Calculated properties

We ran PBEsol on HSE06 bands with spin–orbit coupling on AlInP2 (P-4m2, tetragonal) (biaxially strained by +0.8% in the (100) plane) and found that its isotropic average of the electron mobility at T = 300 K is 292.1 cm²/(V s), its mean electron mobility in the plane of strain at 300 K is 318.6 cm²/(V s), its cross-plane electron mobility (normal to the strained plane, 300 K) is 239.2 cm²/(V s), its hole mobility μ_h at 300 K (averaged over directions) is 229.3 cm²/(V s), its average hole drift mobility in the plane of strain at 300 K is 112.9 cm²/(V s) and its mobility of holes along the normal to the strained plane at T = 300 K is 462.1 cm²/(V s). When Al0.5In0.5P (alloy, F-43m) is measured, the electron mobility is 400 cm²/(V s) (1e+17 carriers per cm³, 300 K, n-type, Se-doped).
We ran PBE+D3(BJ) on Sn (Fm-3m, cubic) and found that its V/N is 26.8 Å³ per atom. Experimentally, Sn (I41/amd) has a volume of 27.05 Å³/atom (diffraction).
We ran PBEsol on CdCa3O4 (Pm-3m, cubic) and found that its density ρ is 4.582 g/cm3, its nearest-neighbor distance averaged over all atoms is 2.377 Å, its a-axis lattice constant is 4.755 Å, its mean Cd–neighbor distance (6 nearest neighbors) is 2.377 Å and its mean Ca–neighbor distance (6 nearest neighbors) is 2.377 Å.
We ran PBEsol on B3N2P (Imm2, orthorhombic) and found that its bulk modulus K is 272 GPa.
When rock-salt ZrN (Fm-3m, cubic) ([110], [001] shear strain component = +1.5%) is calculated with PBEsol, the density of electronic states g(E) within roughly 0.2 eV on either side of the Fermi level is 0.327 states/eV per atom, the Fermi-surface average of v_F is 10.23 10⁵ m/s, the Drude plasma energy ħω_p averaged over directions is 8.876 eV, the ρ_0λ averaged over transport directions is 6.588 10⁻¹⁶ Ω m², the E(ε) − E(0) is 1.086 meV per atom and the σ_shear is 1.905 GPa. Experimentally, ZrN (Fm-3m) has a plasma energy of 7.66 eV (film, 295 K, Drude-Lorentz fit to published optical spectra).
We ran PBEsol on SbIn (Pm-3m, cubic) (in the RhIn lattice) and found that its bulk resistivity at room temperature is 2.3 μΩ·cm.
When Ru3Ti (I4/mmm, tetragonal) (in the TiAl3 lattice) is calculated with PBE+SOC, the density of electronic states g(E) within roughly 0.2 eV on either side of the Fermi level is 1.391 states/eV per atom and the Fermi-surface average of v_F is 2.869 10⁵ m/s.
We ran PBEsol on cubic ReO3 (biaxially strained by -2.4% in the (001) plane) and found that its density ρ is 7.729 g/cm3, its nearest-neighbor distance averaged over all atoms is 1.842 Å, its minimum first-shell distance around Re is 1.828 Å, its longest Re bond length in the first coordination shell is 1.881 Å and its strain along the (001) plane normal is 0.423 %. As measured, unstrained ReO3 (cubic, Pm-3m) has a density of 7.424 g/cm³ (293 K, X-ray density).
When rock-salt GeS (Fm-3m) is calculated with rSCAN, the calculated band-gap energy is 0.00 eV. Experiment gives GeS (orthorhombic, Pnma) a band gap of 1.8 eV.
We ran PBEsol on OsTe2 (Pa-3) (remark: without LO-TO splitting) and found that its ω_max(Γ) is 208 cm⁻¹.
When Mg2HfB6 (R-3m, rhombohedral) is calculated with PBEsol, the speed of sound (longitudinal, polycrystalline) is 8.399 km s⁻¹, the transverse sound velocity v_t of the polycrystalline aggregate is 5.270 km s⁻¹ and the θ_D^el is 812.9 K.
We ran PBEsol on 2H-SiC (biaxially strained by +3% in the (0001) plane) (remark: without LO-TO splitting) and found that its ω_max(Γ) is 806 cm⁻¹. Experiment gives unstrained SiC (3C (zinc blende), F-43m) a highest zone-centre phonon of 797.5 cm⁻¹ (292 K, FTIR reflectance).
We ran WC on Cu2CoAl (P4mm, tetragonal) and found that its magnetic moment per atom is 0.01 μ_B/atom.
When ZrNb3N4 (P-6m2, hexagonal) (in the Hf3ZrN4 lattice) is calculated with LDA, the density of electronic states g(E) within roughly 0.2 eV on either side of the Fermi level is 0.345 states/eV per atom.
We ran PBEsol on B6P (R-3m, rhombohedral) (remark: without LO-TO splitting) and found that its ω_max(Γ) is 1055 cm⁻¹.
We ran PBEsol on MoSiC2 (P-4m2) and found that its V/N is 11.5 Å³ per atom.
When CdK4Sb2 (R-3m, rhombohedral) is calculated with PBEsol, the lowest optical phonon frequency at Γ (imaginary shown as negative) is 25.13 cm⁻¹.
We ran PBEsol on RhPt (I41/amd, tetragonal) and found that its ρλ figure of merit for basal-plane transport is 3.621 10⁻¹⁶ Ω m² and its ρ × λ parallel to the c axis is 4.361 10⁻¹⁶ Ω m².
When Mg4CaSrSb4 (C2/m, monoclinic) is calculated with LDA, the ΔH_f is -0.78 eV/atom.
We ran PBEsol on PtCu3 (Pm-3m) (at 1.5 GPa) and found that its polycrystalline shear modulus in the Voigt-Reuss-Hill approximation is 63.88 GPa, its VRH Young's modulus is 173.6 GPa, its elastic tensor component C11 is 252.1 GPa, its elastic tensor component C12 is 180.8 GPa, its elastic tensor component C44 is 94.37 GPa and its Hill-averaged Poisson ratio is 0.359.
We ran MACE-MPA-0 (machine-learned potential) on BPSe4 (I-4, tetragonal) (remark: without LO-TO splitting) and found that its ω_max(Γ) is 466 cm⁻¹.
We ran PET-MAD-S 1.6 (machine-learned potential) on InCuAu (F-43m, cubic) (in the AuAgIn lattice) and found that its speed of sound (longitudinal, polycrystalline) is 2.375 km s⁻¹, its transverse sound velocity v_t of the polycrystalline aggregate is 0.259 km s⁻¹ and its θ_D^el is 31.39 K.
When zinc-blende AlAs (F-43m, cubic) (+1% axial strain in the [111] direction) is calculated with PBEsol, the calculated minimum vertical band gap is 1.812 eV. In experiments on unstrained AlAs (zincblende, F-43m), the smallest direct gap is 3.14 eV (300 K, transmission).
When W7Ti (Im-3m, cubic) is calculated with PBEsol, the a-axis lattice constant is 6.296 Å, the density ρ is 17.76 g/cm3 and the nearest-neighbor distance averaged over all atoms is 2.726 Å.
When rutile SnO2 (-0.5% axial strain in the [001] direction) is calculated with WC, the calculated minimum vertical band gap is 0.879 eV. When SnO2 (P42/mnm) is measured, the band gap is 3.5 eV (n-type electrode).
When zinc-blende ZnS (at 7.5 GPa) is calculated with PBEsol (remark: without LO-TO splitting), the ω_max(Γ) is 318 cm⁻¹. Experiment gives ZnS (F-43m) at ambient pressure a highest zone-centre phonon of 277 cm⁻¹ (Raman scattering at room temperature).
When Ti2HfC3 (P-3m1, trigonal) is calculated with r2SCAN, the lowest optical phonon frequency at Γ (imaginary shown as negative) is 160.5 cm⁻¹.
When HgS (P63/mmc, hexagonal) is calculated with PBEsol, the ΔH_f is 0.03 eV/atom. In the lab, HgS (P3121) shows a formation enthalpy of -58.2 kJ/mol (298 K, red form).
When AlZr3 (Pm-3m, cubic) is calculated with PBE, the V/N is 21.0 Å³ per atom. Experimentally, it has a volume of 21.18 Å³/atom (diffraction).
When Ag (Fm-3m, cubic) is calculated with PBE, the V/N is 17.9 Å³ per atom. In experiments on it, the volume is 17.06 Å³/atom (diffraction).
When NbTaC2 (P-6m2, hexagonal) is calculated with r2SCAN, the density of electronic states g(E) within roughly 0.2 eV on either side of the Fermi level is 0.421 states/eV per atom, the Fermi-surface average of v_F is 6.291 10⁵ m/s, the Drude plasma energy ħω_p averaged over directions is 6.348 eV, the in-plane Drude plasma frequency is 5.595 eV, the c-axis Drude plasma frequency is 7.634 eV and the ρ_0λ averaged over transport directions is 9.030 10⁻¹⁶ Ω m².
We ran PBE on AlB3N4 (Cm) and found that its harmonic average of the effective mass of holes over crystal directions is 0.936 mₑ and its ΔH_mix relative to AlN (P63mc) and BN (P63mc) is 289.3 meV per atom.